Calculated properties

Compound  Space group  Case  Theory  Remark  Volume per atom [A^3/atom]  experimental value
rock-salt AgCl  -  -1.5% biaxial strain in the (110) plane  PET-OMAD-S (machine-learned potential)  -  20.0  unstrained AgCl (Fm-3m): volume = 21.33 Å³/atom (diffraction)
double perovskite Bi2CrFeO6  -  -  DFT (PBEsol)  not the ground state  11.9  -
B3CrRh6  #8  -  DFT (PBE)  -  11.6  -
ilmenite-type MnO3Sn  -  -  DFT (PBE)  -  12.4  volume = 12.02 Å³/atom (diffraction)
BiGeSb3Te7  #156  -  rev-vdW-DF2  -  32.0  -
fluorite-type PtAl2  Fm-3m  -  PET-MAD-S 1.6 (machine-learned potential)  -  17.2  volume = 17.20 Å³/atom (diffraction)
Si7Sn  #38  -  DFT (PBEsol)  -  21.6  -
NaLiMg2F6  Amm2  -2% biaxial strain in the (100) plane  PET-OMat-S (machine-learned potential)  -  10.7  -
MoN2Zr  #187  -  DFT (r2SCAN)  -  12.8  -
HfN2Zr  #51  -  PET-OMat-S (machine-learned potential)  -  11.9  -
T′-phase CuNd2O4  -  -1% biaxial strain in the (001) plane  MACE-MPA-0 (machine-learned potential)  -  13.8  unstrained CuNd2O4 (I4/mmm): volume = 13.53 Å³/atom (diffraction)
K4BiAsO5  Amm2  -  MACE-MPA-0 (machine-learned potential)  -  22.5  -
GeIrNiSi  #26  -  DFT (PBE)  -  14.3  -
LiSbTe2  P-3m1  -2% uniaxial strain along [0001]  vdW-DF-cx  -  27.9  -
ZrMo3Fe3Si6  Cmm2  at 15 GPa  DFT (PBE)  not the ground state  13.4  -
tetragonal CuI  -  +2% uniaxial strain along [110]  r²SCAN+rVV10  -  26.2  unstrained CuI (F-43m): volume = 29.08 Å³/atom (diffraction)